compound  symmetry  case  method  result  measured
rock-salt NbC  Fm-3m, No. 225  -  GGA-PBEsol  density 7.909 g/cm³; average distance from each atom to its closest neighbor 2.225 Å; lattice constant a 4.450 Å; average bond length from Nb to its 6 closest atoms 2.225 Å  density = 7.82 g/cm³ (cubic, theoretical (fully dense)), a = 4.47 Å (face centered cubic)
CaAl2Ga2  P-3m1  -  GGA-PBEsol  density 3.541 g/cm³; average distance from each atom to its closest neighbor 2.682 Å; lattice constant a 4.124 Å; c 7.435 Å; mean bond length between the Ga site and its 4 nearest neighbours 2.597 Å  -
HfWC  P3m1, No. 156  -  GGA-PBE  V/N 14 Å^3/atom  -
zinc-blende BeS  -  -3% strain applied along the [111] axis  GGA-PBEsol  theoretical band gap 2.6 eV  unstrained BeS (F-43m): band gap = 5.5 eV
InAuPdSn  P3m1, No. 156  -  GGA-PBE  density of states N(E) averaged over approximately EF ± 0.2 eV 0.531 states/eV per atom; avg. Fermi velocity vF 7.666 10⁵ m/s  -
zinc-blende BeSe  -  at a pressure of 10 GPa  GGA-PBEsol  bulk modulus 117 GPa  BeSe (F-43m) at ambient pressure: bulk modulus = 92.2 GPa
hcp Y  P63/mmc  -  r2SCAN+rVV10  V/N 33 Å^3/atom  volume = 33.18 Å³/atom (diffraction)
AlBNAs  R3m, No. 160  -  mBJ  conduction-band effective mass 0.39 m0  -